| crystal | symmetry | system | experiment | theory | remark | result |
|---|---|---|---|---|---|---|
| rhombohedral beryllium cadmium zinc selenide (BeCd2ZnSe4) | R3m, #160 | - | - | PET-OMAD-S (machine-learned potential) | without LO-TO splitting | top optical phonon 521 cm-1 |
| trigonal Al2PSb | P3m1, #156 | +3% (0001) biaxial strain | - | r²SCAN | - | volume 25.9 Å³/atom |
| BeTe | F-43m | - | - | rMS-RPBEl | - | volume 23.0 Å³/atom |
| orthorhombic strontium zinc oxide (Sr3Zn2O5) | Immm, #71 | - | - | GGA-PBEsol | - | bulk modulus 104 GPa |
| ScIn3GaN5 | R3m | - | - | HISS | - | calculated band gap 2.17 eV |
| Y2GeS | R-3m | - | - | HSEsol | - | calculated band gap 0.00 eV |
| tetragonal intermetallic Mg6AlSn | P4/mmm, #123 | - | - | HSE12 | - | density of states within about 0.2 eV of the Fermi level 0.326 states/eV per atom |
| orthorhombic Al2InPAs2 | Imm2, #44 | under 1 GPa pressure | - | MACE-MPA-0 (machine-learned potential) | - | volume 23.9 Å³/atom |
| monoclinic AlTlSSe | Pm, #6 | - | - | vdW-DF2 | - | bulk modulus 22 GPa |
| cubic intermetallic ZnYScAl | F-43m, #216 | - | - | GGA-PBEsol | - | density of states within about 0.2 eV of the Fermi level 0.622 states/eV per atom; mean Fermi velocity 3.436 10⁵ m/s; shear modulus (Hill average) 43.52 GPa; Young's modulus (Hill average) 109.1 GPa; elastic constant C11 101.0 GPa; elastic constant C12 59.99 GPa |
| hexagonal intermetallic LiCaBi | P63mc, #186 | - | - | HLE16 | - | mean electronic relative permittivity 6.899; long-wavelength refractive index (mean over directions) 2.627 |
| triclinic bismuth oxide (Bi4O7) | P-1, #2 | (100)-plane biaxial strain: +3%, cell clamped out of plane | unstrained Bi4O7 (P-1): band gap 1.89 eV (optical gap quoted from earlier work) | HSE | - | calculated smallest direct gap 2.487 eV |
| triclinic intermetallic Ti2NiAl9 | P-1, #2 | - | - | GGA-PBEsol | - | mean distance from Ti to its 12 nearest neighbours 2.811 Å |
| tetragonal intermetallic SrAlLaIn | P4mm, #99 | - | - | HSE | - | elastic constant C33 50.00 GPa; elastic constant C44 38.03 GPa; Poisson's ratio (Hill average) 0.251; longitudinal speed of sound in a polycrystal 3.722 km/s; transverse speed of sound in a polycrystal 2.146 km/s; elastic Debye temperature 226.8 K |
| orthorhombic francium cesium iodide (FrCs3I4) | Cmmm, #65 | - | - | GGA-PBEsol | - | lowest optical phonon at the zone centre (negative if imaginary) 17.74 cm⁻¹; mean electronic relative permittivity 2.895; long-wavelength refractive index (mean over directions) 1.702 |
| orthorhombic aluminum scandium indium nitride (AlScIn2N4) | Cmmm, #65 | - | - | r²SCAN | - | calculated smallest direct gap 1.545 eV |
| Sr2CaSbBrCl2 | P4/mmm | - | - | PET-OMAD-S (machine-learned potential) | - | volume 33.5 Å³/atom |
| tetragonal magnesium cadmium oxide (MgCdO2) | I-42d, #122 | - | - | r²SCAN | without LO-TO splitting | top optical phonon 558 cm-1 |
| rhombohedral barium rhodium arsenide (BaRh2As) | R-3m, #166 | - | - | SG4 | - | energy of formation -0.53 eV/atom |
| monoclinic titanium lead silicide (Ti10PbSi) | C2/m, #12 | - | - | LDA | doubtful: it includes the strain energy of another functional's geometry | energy of mixing from Ti5Si and Ti5Pb in the Cmmm structure 24.39 meV/atom |
| Cd3ZnS2Te2 | R3m | - | - | GGA-PBEsol | - | lowest optical phonon at the zone centre (negative if imaginary) 23.68 cm⁻¹ |
| AlB2As3 | I-4m2 | at 7.5 GPa | - | PET-OMat-S (machine-learned potential) | - | mean lattice thermal conductivity at 300 K 91.02 W/(m K); lattice thermal conductivity across the c axis at 300 K 109.3 W/(m K); lattice thermal conductivity along the c axis at 300 K 54.54 W/(m K); mean lattice thermal conductivity at 300 K with a single isotope of each element 92.44 W/(m K) |
| orthorhombic titanium tantalum silicide (TiTa2Si6) | C222, #21 | - | - | BEEF-vdW | - | density of states within about 0.2 eV of the Fermi level 0.249 states/eV per atom |
| 2H-CuYO2 | - | - | CuYO2 (phase not stated): optical gap 3.5 eV | HSE | - | calculated band gap 3.94 eV |
| orthorhombic Au2KPSe4 | I222, #23 | under 3 GPa pressure | - | HSE | - | calculated smallest direct gap 1.200 eV |
| monoclinic Al3InAsSb3 | Cm, #8 | +2% (001) biaxial strain | - | HSE | - | lowest optical phonon at the zone centre (negative if imaginary) 46.62 cm⁻¹ |
| orthorhombic strontium calcium nickel carbide (SrCaNi2C2) | Fmmm, #69 | - | - | r²SCAN | - | mean distance from Sr to its 4 nearest neighbours 2.680 Å |
| V2Cu3Zn | P4/mmm | - | - | GGA-PBEsol | - | density of states within about 0.2 eV of the Fermi level 0.878 states/eV per atom; shear modulus (Hill average) 56.75 GPa; Young's modulus (Hill average) 153.1 GPa; elastic constant C11 218.9 GPa; elastic constant C12 134.7 GPa; elastic constant C13 147.3 GPa |
| tetragonal intermetallic CrNi3Zn2 | P4/mmm, #123 | - | - | r2SCAN+rVV10 | - | volume 11.2 Å³/atom |
| ZnIn3AsSe4 | P1 | - | - | SCAN+rVV10 | - | energy of formation -0.59 eV/atom |
| rhombohedral intermetallic Y2VPt3 | R-3m, #166 | - | - | PET-OMat-S (machine-learned potential) | without LO-TO splitting | top optical phonon 237 cm-1 |
| monoclinic potassium rubidium thallium iodide (KRbTlI3) | C2/c, #15 | - | - | GGA-PBEsol | - | mean electronic relative permittivity 3.779; long-wavelength refractive index (mean over directions) 1.944 |